{"compound": "Sn₂CGe", "space_group": "R3m, no. 160", "method": "SevenNet-0 (machine-learned potential)", "remark": "doubtful: it relaxed to a cell whose proportions differ from the given one's by over 8%; without LO-TO splitting", "highest zone-center phonon [cm-1]": 493}
{"compound": "Hf₃Cr₂N₅", "space_group": "R3̄m, no. 166", "method": "MACE-MPA-0 (machine-learned potential)", "remark": "without LO-TO splitting", "highest zone-center phonon [cm-1]": 477}
{"compound": "cubic strontium stannate", "method": "DFT (PBEsol)", "remark": "without LO-TO splitting", "highest zone-center phonon [cm-1]": 691}
{"compound": "ordered Sc₀.₅Ga₀.₅N", "space_group": "P3m1, no. 156", "method": "MACE-MPA-0 (machine-learned potential)", "remark": "without LO-TO splitting", "highest zone-center phonon [cm-1]": 509}
{"compound": "barium aluminum niobate", "space_group": "P4/mmm, no. 123", "method": "DFT (PBE)", "remark": "without LO-TO splitting", "highest zone-center phonon [cm-1]": 642}
{"compound": "TaWN₂", "space_group": "Pmm2, no. 25", "system": "under biaxial strain of -0.5% in the (010) plane", "method": "MACE-MPA-0 (machine-learned potential)", "remark": "without LO-TO splitting", "highest zone-center phonon [cm-1]": 534}
{"compound": "cadmoselite (cadmium selenide)", "system": "under biaxial strain of +1.6% in the (112̄0) plane", "method": "DFT (PBEsol)", "remark": "without LO-TO splitting", "highest zone-center phonon [cm-1]": 179}
{"compound": "HfO2", "space_group": "P42/nmc", "system": "+2% uniaxial strain along [001], other dimensions held", "method": "DFT (PBEsol)", "remark": "without LO-TO splitting", "highest zone-center phonon [cm-1]": 664, "experimental value": "unstrained HfO2 (P21/c): highest zone-centre phonon = 773 cm⁻¹ (Raman scattering)"}